Computed values

Formula; Symmetry; System; Method; Remark; Enthalpy of formation [eV atom⁻¹]; experimental value
V2WSi6; C222; -; MACE-MPA-0 (machine-learned potential); -; -0.44; -
Sb2SeTe2; P2/m; sheet, 1 layer; PET-OMAD-S+D3(BJ) (machine-learned potential); -; -0.01; -
MgZn7SSe7; Cm, No. 8; -; rMS-RPBEl; doubtful: it includes the strain energy of another functional's geometry; -0.70; -
WS2O; Cmme, No. 67; -; DFT-HSE06; doubtful: it relaxed to a cell whose proportions differ from the given one's by over 8%; -0.72; -
barium strontium tin oxide (BaSr3Sn2O8); Cm, No. 8; -; DFT (LDA); doubtful: it includes the strain energy of another functional's geometry; -2.88; -
Sr-Au-Ga compound SrAu3Ga; P4/nmm, No. 129; -; MACE-MPA-0 (machine-learned potential); -; -0.57; -
strontium zinc mercury oxide (Sr4Zn3HgO8); R-3m, No. 166; -; DFT-HSE06; -; -1.97; -
Cu2C3S3; P-1, No. 2; -; DFT-HSE06; -; 0.01; -
cesium barium cadmium sulfide (Cs2BaCd2S4); C2/m, No. 12; -; DFT-r2SCAN; -; -1.40; -
Fe-Ag-Pt-Ni compound Fe5Ag3PtNi; Pmm2, No. 25; -; PET-OMat-S (machine-learned potential); -; 0.21; -
rhombohedral LaCoO3; -; -; DFT-PBEsol; -; -2.37; formation enthalpy -1232 kJ/mol (powder, 298.15 K, acid solution calorimetry)
strontium indium nitride (SrIn2N2); P63/mmc, No. 194; -; r2SCAN+D3(BJ)+SOC; -; -0.52; -